{"formula": "SrGaTaO5", "sg": "C2/c", "xc": "MACE-MPA-0 (machine-learned potential)", "enthalpy of formation [eV per atom]": -2.9}
{"formula": "Pu2Co", "sg": "P-62m", "case": "biaxially strained by +3.6% in the (0001) plane, cell otherwise fixed", "xc": "PBEsol", "remark": "doubtful", "N(E) within ~0.2 eV of EF [states/eV per atom]": 3.764, "spin polarization near the Fermi level [%]": 75.57, "largest on-site spin moment [μB]": 4.928, "ΔE vs. the undeformed cell [meV atom⁻¹]": 25.70, "average of the two in-plane principal stresses (tension taken as positive) [GPa]": 5.025}
{"formula": "calcium ferrite-type CaAl2O4", "case": "-3% (001) biaxial strain", "xc": "r2SCANh", "calculated lowest direct bandgap [eV]": 6.178}
{"formula": "BaPb2Ag3O6", "sg": "C2/m", "xc": "rSCAN", "remark": "doubtful: it includes the strain energy of another functional's geometry", "enthalpy of formation [eV per atom]": -1.0}
{"formula": "Fe3Pt2", "sg": "P63/mmc", "xc": "PBEsol", "magnetization M [Bohr magnetons per atom]": 2.0}
{"formula": "Al2NbVO8", "sg": "Pmma", "case": "-1.2% (001) biaxial strain", "xc": "PBEsol", "harmonic mean of the directional hole effective masses [m_e]": 1.552}
{"formula": "PdCu", "sg": "Pmmn", "xc": "MS1", "cell volume per atom [Å3/atom]": 13, "measured": "PdCu (Pm-3m): volume 13.34 Å³/atom (diffraction)"}
{"formula": "WCr2PtC", "sg": "P4/mmm", "case": "+1% biaxial strain in the (001) plane, other dimensions held", "xc": "HSE06", "calculated VBM–CBM gap [eV]": 0.0}
{"formula": "C9H8BrNO2", "sg": "P-1", "case": "at 8 GPa", "xc": "HSE06+D3", "calculated VBM–CBM gap [eV]": 2.2}
{"formula": "Pt4Cd3Al", "sg": "I4/mmm", "xc": "PBEsol", "lowest q = 0 optical phonon frequency ν_opt (minus sign if imaginary) [cm^-1]": 67.18}
{"formula": "rock-salt SnSe", "sg": "Fm-3m", "xc": "MACE-MPA-0 (machine-learned potential)", "enthalpy of formation [eV per atom]": -0.4, "measured": "SnSe (Pnma): formation enthalpy -88.7 kJ/mol, or -0.46 eV/atom (298.15 K)"}
{"formula": "Mg3In2O6", "sg": "R3m", "xc": "HSE06", "lattice constant a [Å]": 3.421, "unit-cell parameter c [Å]": 41.40, "density [g/cm3]": 4.732, "average nearest-neighbour interatomic distance [Å]": 1.999}
{"formula": "Mo2WVSe5Te3", "sg": "Pm", "case": "at p = 6 GPa", "xc": "r2SCAN+D3(BJ)", "remark": "doubtful: the average over energy may be far from the value at the Fermi level itself, and can even change the other way", "N(E) within ~0.4 eV of EF [states/eV per atom]": 0.317}
{"formula": "C7Br5N", "sg": "Pc", "xc": "HSE06+D3", "calculated lowest direct bandgap [eV]": 3.919}
{"formula": "Mn2CoPt", "sg": "P4/mmm", "xc": "PBEsol", "lowest q = 0 optical phonon frequency ν_opt (minus sign if imaginary) [cm^-1]": 135.2}
{"formula": "arsenic trisulfide (As2S3)", "sg": "P-1", "xc": "HSE06+D3", "maximum first-shell bond length around sulfur [Å]": 2.264}